Computed values

LiSr₂LaSe₄ (#10) by PBEsol (remark: without LO-TO splitting) => top zone-centre optical mode 205 1/cm
Mg₂Cd₂ZnSe₅ (#44) by PET-MAD-S 1.6 (machine-learned potential) (remark: without LO-TO splitting) => top zone-centre optical mode 331 1/cm
BaMg₂Cu₂ (#139), uniaxially strained by -0.75% along [001] by PBEsol (remark: without LO-TO splitting) => top zone-centre optical mode 247 1/cm
CsCd₂ (#74) by LDA (remark: without LO-TO splitting) => top zone-centre optical mode 99 1/cm
V₆Mn₄CoPd (#139) by PBEsol (remark: without LO-TO splitting) => top zone-centre optical mode 341 1/cm
CsInS2 (R-3m) by AM05 (remark: without LO-TO splitting) => top zone-centre optical mode 273 1/cm
K2CaCdSb2 (P-4m2) by PBEsol (remark: without LO-TO splitting) => top zone-centre optical mode 208 1/cm
Ga5AlN6 (C222) by PET-OMat-S (machine-learned potential) (remark: without LO-TO splitting) => top zone-centre optical mode 705 1/cm
monoclinic ZrO2 (P21/c) by PBEsol (remark: without LO-TO splitting) => top zone-centre optical mode 738 1/cm; vs lab value: highest zone-centre phonon = 757 cm⁻¹ (monoclinic, highest Raman-active mode, Raman spectroscopy)
Ca₂AuCu₃ (#8) by PBEsol (remark: without LO-TO splitting) => top zone-centre optical mode 214 1/cm
ordered TiS₁.₅Te₀.₅ (#156) by rVV10 (remark: without LO-TO splitting) => top zone-centre optical mode 353 1/cm
ordered Sn₀.₂₅Ge₀.₇₅ (#166), uniaxially strained by +1% along [11-20] by SevenNet-l3i5 (machine-learned potential) (remark: without LO-TO splitting) => top zone-centre optical mode 221 1/cm
RhAgCu₄ (#216) by PBEsol (remark: without LO-TO splitting) => top zone-centre optical mode 380 1/cm
V₃Te₂ (#139) by r2SCAN+D3(BJ) (remark: without LO-TO splitting) => top zone-centre optical mode 347 1/cm
Cu3Au-type TaIr₃, at 4 gigapascals by HSE06 (remark: without LO-TO splitting) => top zone-centre optical mode 193 1/cm
LaSrMgIn (#216) by PET-OMat-S (machine-learned potential) (remark: without LO-TO splitting) => top zone-centre optical mode 162 1/cm
Au₄CaSb₂ (#166) by PBEsol (remark: without LO-TO splitting) => top zone-centre optical mode 164 1/cm
PbSnTe₂ (#160), +2.4% strain along [1-100], no Poisson relaxation by HISS (remark: without LO-TO splitting) => top zone-centre optical mode 143 1/cm; vs lab value: unstrained Pb0.5Sn0.5Te (alloy, cubic rocksalt, Fm-3m): highest zone-centre phonon = 29.04 cm⁻¹ (5 K, inelastic neutron scattering)
LaClBrI (#160) by r2SCAN+D3(BJ) (remark: without LO-TO splitting) => top zone-centre optical mode 274 1/cm
gamma-TiCu (#129) by EAM (force field) (remark: without LO-TO splitting) => top zone-centre optical mode 267 1/cm
MgAl₂SeS₂Te (#1) by PBEsol (remark: without LO-TO splitting) => top zone-centre optical mode 425 1/cm
ordered Sn₀.₅Si₂.₅C (#38) by PET-OMAD-S (machine-learned potential) (remark: without LO-TO splitting) => top zone-centre optical mode 723 1/cm
Ag2Cd2In2TeSe5 (P1), on the lattice of Ag2Zn2In2TeSe5 by PBEsol (remark: without LO-TO splitting) => top zone-centre optical mode 237 1/cm
PbLaO2Br (I4mm) by r2SCAN (remark: without LO-TO splitting) => top zone-centre optical mode 433 1/cm
Ba₃PtO₄ (#139), -0.5% equibiaxial strain in (001) by PET-OMat-S+D3(BJ) (machine-learned potential) (remark: without LO-TO splitting) => top zone-centre optical mode 624 1/cm
PbSn₄S₅ (#166) by PET-OMat-S (machine-learned potential) (remark: without LO-TO splitting) => top zone-centre optical mode 228 1/cm
Cu₂ZnSnS₄ (#121), uniaxially strained by -1.5% along [100] by PBEsol (remark: without LO-TO splitting) => top zone-centre optical mode 345 1/cm; vs lab value: unstrained Cu2ZnSnS4 (I-4): highest zone-centre phonon = 352 cm⁻¹ (single crystal, polarised Raman scattering)
FeRh₃Al₂ (#123), uniaxially strained by +1.5% along [100] by SevenNet-l3i5 (machine-learned potential) (remark: without LO-TO splitting) => top zone-centre optical mode 375 1/cm
V2Ir3 (Immm), at 12 GPa by PET-OMAD-S (machine-learned potential) (remark: without LO-TO splitting) => top zone-centre optical mode 272 1/cm
F (I4/m), at 0.5 GPa by PET-OMat-S+D3(BJ) (machine-learned potential) (remark: without LO-TO splitting) => top zone-centre optical mode 973 1/cm
BaMnSb (#129) by HSEsol (remark: not the ground state; without LO-TO splitting) => top zone-centre optical mode 168 1/cm
GaAlAsSb (#160), +1.5% shear, axes [11-20] and [0001] by PET-OMat-S (machine-learned potential) (remark: without LO-TO splitting) => top zone-centre optical mode 352 1/cm